Calculated properties

At the BLYP level, a (010)-oriented surface of SiGe (Cm, no. 8) (4.0 Å thick hydrogen-passivated film) shows an ionisation energy of 4.85 eV.
According to revPBE, a (11-20)-oriented surface of CdZnPF (P-6m2, no. 187) (4.0-Å-thick slab) has an ionisation energy of 5.47 eV.
At the hybrid DFT (HSE06) level, the (11-20) surface of GaAlSb2 (R3m) (8.8 Å film) shows an ionisation energy of 5.09 eV.
According to hybrid DFT (HSE06), a (110)-oriented surface of diamond cubic Si (9.6 Å thick hydrogen-passivated film) has an ionisation energy of 5.10 eV.
According to revTPSS, the Se(S) defect (6-fold site) in a sheet of GeBi2S2Te2 (1-in-8 replacement) (remark: doubtful) has an ionisation energy of 5.21 eV.
At the PBE+D3(BJ) level, a nanosheet of HfZrS4 (P2/m, no. 10) (layer number N = 1) shows an ionisation energy of 6.36 eV.
At the DFT (r2SCAN) level, a (11-20)-oriented surface of Hg5SSe4 (R3m, no. 160) (6.5-Å-thick slab) shows an ionisation energy of 5.51 eV.
According to PBE+D3(BJ), the (110) surface of Mg2SO (P4/mmm) (19.4 Å film) has an ionisation energy of 5.55 eV.
According to DFT (LDA), a (100)-oriented surface of Cd2MgSe3 (I-4m2, no. 119) (6.4-Å-thick slab) has an ionisation energy of 5.84 eV.
According to hybrid DFT (HSE06), a nanosheet of ZrPtSe2Te2 (remark: doubtful) has an ionisation energy of 5.20 eV.
At the DFT (LDA) level, a (11-20)-oriented surface of Al2AsBi (R3m, no. 160) (4.2-Å-thick slab) shows an ionisation energy of 5.31 eV.
At the r²SCAN+rVV10 level, a nanosheet of Si2CO2 (I-4m2, no. 119) (2 layers thick) shows an ionisation energy of 7.43 eV.
At the PBE+D3 level, a (110)-oriented surface of zincblende CdO (10.8-Å-thick slab) shows an ionisation energy of 5.71 eV.
According to hybrid DFT (HSE06), a (11-20)-oriented surface of HgZnSeTe (R3m, no. 160) (8.6-Å-thick slab) has an ionisation energy of 5.78 eV.
At the optB88-vdW level, a (110)-oriented surface of zincblende SnGe (11.0 Å thick hydrogen-passivated film) shows an ionisation energy of 4.70 eV.
At the DFT (r2SCAN) level, a sheet of SnBiSbTe4 (R3m) (1 layer) (remark: doubtful) shows an ionisation energy of 5.06 eV.
According to r²SCAN+rVV10, a sheet of orthorhombic GeS (Pnma) (2 layers) has an ionisation energy of 5.13 eV. Experimentally, GeS (orthorhombic (GeS-type, Pnma)) has an ionisation energy of 5.7 eV (photoemission).
According to hybrid DFT (HSE06), the neutral V(Se) defect (next to 1 Bi and 5 Sb) in a sheet of BiSb3Se3Te3 (simulation box of 20 atoms) (remark: doubtful) has an ionisation energy of 4.45 eV.
At the DFT (PBE) level, a (001)-oriented surface of galena (PbS) (6.0-Å-thick slab) shows an ionisation energy of 4.47 eV. Experiment gives PbS (Fm-3m) an ionisation energy of 5 eV (photoemission threshold).
According to WC, a (11-20)-oriented surface of Mg3ZnO4 (P3m1, no. 156) (6.6-Å-thick slab) has an ionisation energy of 5.40 eV.
According to DFT (r2SCAN), a nanosheet of β-GaSe (P6_3/mmc, no. 194) (2 layers thick) has an ionisation energy of 5.77 eV. In experiments on GaSe (P-6m2), the ionisation energy is 5.4 eV (ultraviolet photoemission in ultrahigh vacuum).
At the LAK level, a (010)-oriented surface of PdSeS (P2_1/c, no. 14) (5.8-Å-thick slab) shows an ionisation energy of 5.35 eV.
According to DFT (PBE), a (111)-oriented surface of diamond-cubic Ge (Fd-3m, no. 227) (16.4 Å thick hydrogen-passivated film) has an ionisation energy of 4.21 eV.
According to r²SCAN+rVV10, the (001) surface of rock-salt AgCl (Fm-3m) (16.3 Å film) has an ionisation energy of 5.69 eV. Measurements on AgCl (Fm-3m) find an ionisation energy of 7.55 eV (UPS).